Simulation summary

1. BaB4S7 [Pmn21]: r²SCAN heat of formation -0.87 eV/atom
2. barium silver tin sulfide (BaAg2SnS4) [P3121]: HSE06 theoretical direct band gap 2.15 eV, bandgap calculated with spin–orbit coupling (SOC) 1.95 eV; vs observed: BaAg2SnS4 (I222): optical gap = 1.77 eV (at room temperature, by diffuse reflectance, on a polycrystalline sample)
3. KSrVO4 [P212121], (101) surface: r²SCAN γ_surf 0.57 J/m2
4. calcium zirconium vanadium oxide (CaZrV2O8) [I-4m2], pair: Ca Zr: a learned potential minimum MLIP antisite pair formation energy (cells relaxed with the MLIP, not with DFT) -0.13 eV, energy above the parent crystal of the most favorable other chemical ordering, from a machine-learning interatomic potential in cells optimized by it and not by DFT (smallest cells, or any if clearly below the parent) -18 meV atom⁻¹
5. Nd5Sb4Te [I4/m]: r2SCAN+rVV10 bulk modulus K 63 GPa
6. MoNi3 [Pmmn]: r²SCAN mean atomic volume 11.5 A^3/atom; vs observed: volume = 11.90 Å³/atom (diffraction)
7. intermetallic Mn2Zn5 [C2/c]: r²SCAN elongation of the equilibrium morphology 1.01, equilibrium morphology flatness 1.04, area-weighted mean surface energy from the Wulff construction 1.107 J/m2, formation energy at a particle size of 5 nm 0.065 eV/atom, degree of sphericity of the equilibrium crystal habit 0.93
8. intermetallic TiMn2Al5(112) slab [I4/mmm]: r²SCAN γ_surf 1.74 J/m2
9. sodium manganese oxide (NaMn2O4) [P-1]: r2SCAN+U theoretical electronic band gap 1.10 eV
10. yttrium bismuth sulfide (Y6BiS3) [P21/m]: r2SCANh theoretical electronic band gap 0.00 eV
11. sodium scandium telluride (Na2Sc3Te6) [C2/m]: r²SCAN heat of formation -1.32 eV/atom
12. intermetallic Pu3Co [Cmcm]: r²SCAN mean atomic volume 23.5 A^3/atom; vs observed: volume = 21.98 Å³/atom (diffraction)
13. strontium aluminum antimonide (Sr3AlSb3) [Cmce], (100) facet: r2SCAN+rVV10 γ_surf 0.49 J/m2
14. yttrium tungsten oxide (Y6WO12) [R-3]: an optimally tuned hybrid (PBE-based, with a spin-orbit correction) theoretical optimally tuned hybrid-functional separation between the lowest direct gap and the fundamental gap 0.06 eV
15. intermetallic ScMg2Zn [F-43m]: r²SCAN net magnetization 0.00 μB per atom
16. ordered CdTe0.8Se0.2 [P3m1]: HSE06+D3 net magnetization 0.00 μB per atom